formula & symmetry & functional & remark & highest optical phonon frequency at Γ [cm⁻¹] & measured \\
\hline
KTiOF$_3$ & Ama2, #40 & r2SCANh & without LO-TO splitting & 773 & - \\
CaTe & P6$_3$/mmc, #194 & DFT (r2SCAN) & without LO-TO splitting & 173 & - \\
CsCr$_3$O$_8$ & Pnma, #62 & r2SCAN+U & without LO-TO splitting & 1044 & - \\
SrGa$_2$As$_2$O & Pmn2$_1$, #31 & r2SCANh & without LO-TO splitting & 592 & - \\
SiC & P6$_3$/mmc, #194 & r2SCANh & without LO-TO splitting & 908 & SiC (3-layer polytype, F-43m): highest zone-centre phonon 795 cm⁻¹ (Raman) \\
KLi3Lu4Si4O16 & P1 & r2SCANh & without LO-TO splitting & 1058 & - \\
ScMo(BO$_3$)$_2$ & R-3, #148 & r2SCAN+U & without LO-TO splitting & 1250 & - \\
BaCdSiS$_4$ & Ama2, #40 & r2SCAN+rVV10 & without LO-TO splitting & 540 & - \\
Bi$_3$As$_5$O$_{12}$ & P1, #1 & r2SCAN+D4 & without LO-TO splitting & 801 & - \\
rock-salt SrTe & Fm-3m & r2SCANh & without LO-TO splitting & 117 & - \\
HgAl$_2$Te$_4$ & I-4, #82 & HSEsol & without LO-TO splitting & 338 & - \\
Zn2P2S & I-4m2 & r2SCANh & without LO-TO splitting & 519 & - \\
FeV3O8 & P1 & r2SCAN+U & without LO-TO splitting & 806 & - \\
AlBN2 & P2 & DFT (r2SCAN) & without LO-TO splitting & 1530 & - \\
Li$_5$Al$_3$B$_2$Te$_{10}$ & I-4, #82 & B3LYP & without LO-TO splitting & 498 & - \\
ScTaO4 & I-4m2 & DFT (r2SCAN) & without LO-TO splitting & 685 & - \\